DFT results

Within SOGGA, BaLa2MnS5 (I4/mcm) (antiferromagnetic order between adjacent (101) planes) (remark: doubtful: it includes the strain energy of another functional's geometry) is found to have a total energy relative to the ferromagnetically initialized calculation of -63.79 meV per Mn atom. AlGaP2Te4Se4 (P1) was studied in DFT-r2SCAN (remark: doubtful), where its harmonic mean of the directional hole effective masses equals 0.531 m_0. Cs2AuAs (Cmcm) was studied in DFT-PBEsol (remark: doubtful), where its static dielectric constant ε_0 equals 14.2. Within DFT-HSE06, MnNiSb2 (P-3m1) (remark: not the ground state) is found to have an elastic constant C13 of 51.36 GPa, an elastic constant C33 of 99.32 GPa, an elastic constant C44 of 43.68 GPa, a largest atomic spin magnetic moment of 4.419 μ_B, a Poisson's ratio from the Hill-averaged bulk and shear moduli of 0.298 and a polycrystalline longitudinal elastic wave velocity v_l of 4.133 km/s. Ga4P3Bi (I-42m) was studied in PET-OMat-S (machine-learned potential) (remark: without LO-TO splitting), where its highest Γ-point phonon frequency equals 341 cm-1. scandium orthoniobate (P-4m2) was studied in SCAN+rVV10, where its computed band-gap energy equals 2.24 eV. In experiments on ScNbO4 (monoclinic wolframite-type, P2/c), the band gap is 4.8 eV (powder, UV-vis diffuse reflectance). Within r2SCAN+D3(BJ), HfTaW6S12Se4 (Imm2) (2 GPa) is found to have a distance from Se to its farthest first-shell neighbor of 2.590 Å and a ΔV/V_0 of -3.756 %. AgGaS2 (R-3m) (on the lattice of AgInS2) was studied in HISS+SOC, where its computed direct band gap equals 1.227 eV. When unstrained AgGaS2 (I-42d) is measured, the band gap is 2.7 eV. MgMnCu4Zn2 (P4/mmm) (+3% biaxial strain in (100), no Poisson relaxation) was studied in PBEsol+DMFT, where its maximum PM-phase persistent d-shell moment equals 3.444 μ_B and its maximum equal-time d-shell moment equals 3.577 μ_B. KAlTe2 (P42/m) was studied in SCAN+rVV10, where its energy per atom referenced to the C2/c structure equals 74.47 meV/atom. CuPbF6 (P-3) was studied in WC (remark: doubtful), where its net magnetization equals 0.05 μB/atom. Within TASK, tristrontium diarsenide (Immm) is found to have an effective mass of electrons of 0.32 m_0. C4H10N12O8 (C2/c) (6 GPa) was studied in r2SCAN+D3(BJ), where its computed direct band gap equals 3.453 eV. Within rev-vdW-DF2, PtMoS4 (C2/m) is found to have a volume of 18.5 Å3/atom. Within GW (G₀W₀@PBE), MgZnO2 (R-3m) is found to have a computed direct band gap of 4.935 eV. In the lab, MgZnO2 (alloy, P63mc) shows a band gap of 4.5 eV (film). AsGaO2S (P4mm) was studied in RPA@r2SCAN (remark: doubtful: it includes the strain energy of another functional's geometry), where its ΔH_f equals -1.10 eV per atom. Within vdW-DF-cx, Ta2W3 (R-3m) (-4.5% uniaxial strain along [0001]) is found to have a volume of 16.2 Å3/atom. LuAuP2 (P4/nmm) was studied in optB86b-vdW (remark: doubtful: it includes the strain energy of another functional's geometry), where its ΔH_f equals -0.67 eV per atom. Within DFT-PBEsol, YGe3 (Cmcm) is found to have a volume of 20.0 Å3/atom. Within r2SCAN+D3(BJ), NbSn4S6Se4 (P3m1) (+1.2% shear strain between [11-20] and [1-100]) is found to have a density of states within about 0.4 eV of the Fermi energy of 0.170 states/eV per atom, an energy relative to the unstrained structure of 0.519 meV/atom and a stress in shear of 0.591 GPa. Within PET-OMAD-S (machine-learned potential), BaSr3SeTe3 (Amm2) (+1% (010) biaxial strain) is found to have a volume of 36.5 Å3/atom. Na2AlNiO4 (P2/m) (at 4 GPa) was studied in DFT-PBEsol (remark: not the ground state), where its largest atomic spin magnetic moment equals 0.758 μ_B. Within BLYP, SrGeF6 (R-3) (remark: doubtful) is found to have a harmonic mean of the directional hole effective masses of 6.428 m_0. Mn2CoZn (F-43m) was studied in M06-SX (remark: not the ground state), where its largest atomic spin magnetic moment equals 4.217 μ_B.